We ran PBEsol+D3(BJ) on monoclinic Al3GaS4Se4Sr2 (Pm) and found that its calculated band gap Eg is 2.98 eV.
When monoclinic magnesium vanadium oxide Mg5VO6 (C2/m) is calculated with r²SCAN, the calculated band gap Eg is 1.84 eV.
We ran TM on trigonal Pb2Se2SnTe (P-3m1) (+3% biaxial strain in the (10-10) plane) and found that its calculated band gap Eg is 0.00 eV.
When monoclinic thallium strontium lead selenide Tl2SrPb2Se4 (C2/m) (on the lattice of Cs2SrPb2Se4) is calculated with HSE, the calculated band gap Eg is 1.85 eV.
We ran PBEsol+SOC on tetragonal yttrium iron zinc carbide Y2FeZnC (P4/mmm) and found that its calculated band gap Eg is 0.00 eV.
When trigonal CsF6GeLi (P312) is calculated with HSE, the calculated band gap Eg is 8.49 eV.
We ran DD-PBE0 on hexagonal nitrogen (P63/mmc) (at 1 GPa) and found that its calculated band gap Eg is 13.68 eV. Experiment gives N2 (Pa-3) an optical gap of 8.5 eV (film, 6 K, VUV absorption).
When monoclinic Au4Al intermetallic (C2/m) (on the lattice of Zn4Al) is calculated with HSE, the calculated band gap Eg is 0.00 eV. Experiment gives unstrained Au4Al (P213) a band gap of 0 eV (a metal, no gap).
When rhombohedral gallium indium sulfide GaInS2 (R3m) is calculated with TASK, the calculated band gap Eg is 1.26 eV.
When tetragonal As5In6P (P-4m2) is calculated with r²SCAN0, the calculated band gap Eg is 1.34 eV.
When cubic BaSnO3 (Pm-3m) is calculated with GW (G0W0 from r²SCAN), the calculated band gap Eg is 2.79 eV. In the lab, it shows a band gap of 3.1 eV (perovskite).
When Ta3WO6 (R3) is calculated with r²SCAN, the calculated band gap Eg is 0.00 eV.
When tetragonal Mg3Y4Al intermetallic (P4/mmm) is calculated with HSE, the calculated band gap Eg is 0.00 eV.
When rhombohedral cadmium mercury zinc telluride Cd2Hg2ZnTe5 (R3m) is calculated with HISS, the calculated band gap Eg is 0.96 eV.
When rutile SnO2 (P42/mnm) (-1% biaxial strain in the (110) plane) is calculated with r²SCAN, the calculated band gap Eg is 1.94 eV. As measured, unstrained SnO2 (tetragonal, P42/mnm) has a band gap of 3.6 eV.
When tetragonal lithium lanthanum gallium oxide Li2LaGaO4 (I-42m) is calculated with r²SCAN, the calculated band gap Eg is 4.93 eV.
When ferroelectric lithium tantalate (+3% biaxial strain in the (0001) plane) is calculated with HSE, the calculated band gap Eg is 5.20 eV. As measured, unstrained LiTaO3 (R3c) has a band gap of 4.7 eV.
When Sr2AgO2I (R-3m) (on the lattice of Sr2AgO2Br) is calculated with HSE, the calculated band gap Eg is 3.77 eV.
We ran DD-RSH-CAM on monoclinic CdCu2O8V2Zn (C2/m) and found that its calculated band gap Eg is 3.57 eV.
We ran HSE on Ti4CoCuAl4 (Amm2) and found that its calculated band gap Eg is 0.00 eV.
When MgTe (F-43m) (-1% uniaxial strain along [001]) is calculated with GW (G0W0 from r²SCAN), the calculated band gap Eg is 4.00 eV. In the lab, unstrained MgTe (F-43m) shows a band gap of 3.6 eV.
When tetragonal LiNaO4Te (I-4) is calculated with evGW0@r²SCAN, the calculated band gap Eg is 6.81 eV.
We ran optB88-vdW on rhombohedral Ba2BiO6Sb (-2% biaxial strain in the (0001) plane) and found that its calculated band gap Eg is 1.94 eV.
When D03 triiron silicide (-2.4% uniaxial strain along [110]) is calculated with HSE, the calculated band gap Eg is 0.00 eV. As measured, unstrained Fe3Si (Fm-3m) has a band gap of 0 eV (metallic, no gap).